Calculations on lithium on the zinc site (Li_Zn) in tetragonal CuZn₂AlTe₄ in I4̄2m with the study of a defect (r2SCAN+rVV10, against HSE06's band edges) yield a dopant's formation energy in mid-gap of -0.27 eV. With hybrid DFT (HSE06), we obtain for orthorhombic K₂PdAs₂ in Cmcm a theoretical band gap of 1.53 eV. With hybrid DFT (HSE06), we obtain for cubic Sr₂AlSbO₆ in Fm3̄m a theoretical least direct gap of 4.13 eV and a theoretical band gap with spin-orbit coupling of 4.13 eV. Calculations on rhombohedral Ir₂Si₃S₃ in R3̄ with hybrid DFT (HSE06) yield a theoretical band gap of 1.78 eV. Calculations on triclinic AlSi₂B₄O₅N₄(OH) in P1̄ with DFT (r2SCAN) yield a shear modulus of 50 GPa and a Young's modulus of 122 GPa. With DFT (r2SCAN), we obtain for tetragonal RbTaTeO₆ in P4₁22 a formation energy of -2.15 eV/atom. Calculations on tetragonal TaW₂Pd in P4₂/mmc with DFT (r2SCAN) yield a volume of 16.1 Å³/atom. Calculations on triclinic BiAuO₂ in P1̄ with DFT (r2SCAN) yield a magnetic moment of 0.00 μB/atom. With rev-vdW-DF2, we obtain for rhombohedral K₂Zr₃Te₄ in R3m a magnetic moment of 0.00 μB/atom. With DFT (r2SCAN), we obtain for Na3LiDy4Pd24O32 in Imm2 a formation energy of -1.28 eV/atom. Experimentally, Y2TeO6 (P212121) has a volume of 13.08 Å³/atom (293 K, diffraction). With hybrid DFT (HSE06), we obtain for orthorhombic Y₂TeO₆ in P2₁2₁2₁ a volume of 13.1 Å³/atom. Calculations on Li4Co2Si3 in P-62m with r2SCAN+rVV10 yield a density of 3.11 g/cm³, an energy above competing phases of 405 meV/atom, a cohesive energy of 3.39 eV/atom and a states at Fermi level of 0.45 per eV per atom. Calculations on hexagonal TaNbV₁₆N₁₈ in P6̄m2 with DFT (r2SCAN) yield a volume of 8.8 Å³/atom. With DFT (r2SCAN), we obtain for orthorhombic BaYScTe₄ in Pnma a magnetic moment of 0.00 μB/atom. Calculations on BiGe16Te15 in R-3m with r2SCAN+rVV10 yield a density of 5.92 g/cm³, an energy above competing phases of 28 meV/atom, a cohesive energy of 3.32 eV/atom and a states at Fermi level of 0.10 per eV per atom. Calculations on monoclinic PtSbI in P2₁/m with r2SCAN+rVV10 yield a formation energy of -0.34 eV/atom. With DFT (r2SCAN), we obtain for SrRuO3(O2) in P-1 a density of 4.38 g/cm³, an energy above competing phases of 96 meV/atom and a cohesive energy of 4.64 eV/atom. With r2SCAN+rVV10, we obtain for TlAlS2 in C2/c a formation energy of -1.04 eV/atom. Calculations on orthorhombic Sr₂LaV₂O₇ in Cmcm with DFT (r2SCAN) yield a largest atomic moment of 1.13 μB, a magnetisation of 0.00 T and a lead of parallel spins over the best other order of -19 meV per magnetic atom. With r2SCAN+rVV10, we obtain for Li7Be4Mo9Si14N36 in Cm a shear modulus of 107 GPa and a Young's modulus of 263 GPa. Calculations on GdAgHg7Cd3Te4Se8 in P1 with HSEsol yield a density of 7.17 g/cm³ and an energy above competing phases of 81 meV/atom. Calculations on tetragonal Na₂SrC₃ in I4/mmm (face: (0 0 1)) with a learned potential, on slabs that it relaxed and DFT didn't yield a mean surface energy of the equilibrium shape, from slabs that a learned potential relaxed and DFT didn't of 0.69 J/m², a share of the equilibrium shape on its main form of face, from slabs that a learned potential relaxed and DFT didn't of 47 %, a flatness of the equilibrium shape, from slabs that a learned potential relaxed and DFT didn't of 1, an elongation of the equilibrium shape, from slabs that a learned potential relaxed and DFT didn't of 1.04, a sphericity of the equilibrium shape, from slabs that a learned potential relaxed and DFT didn't of 0.94 and a share of the equilibrium shape on {001}, from slabs that a learned potential relaxed and DFT didn't of 21 %. Calculations on monoclinic Cu₂MgTiO₄ in C2/m with DD-r2SCANH with spin-orbit coupling yield a theoretical band gap of 2.05 eV. Calculations on orthorhombic LuYAl₂O₆ in Pmn2₁ with hybrid DFT (HSE06) yield a theoretical least direct gap of 7.75 eV, a theoretical band gap with spin-orbit coupling of 7.68 eV, a density of 6.85 g/cm³ and an energy above competing phases of 16 meV/atom.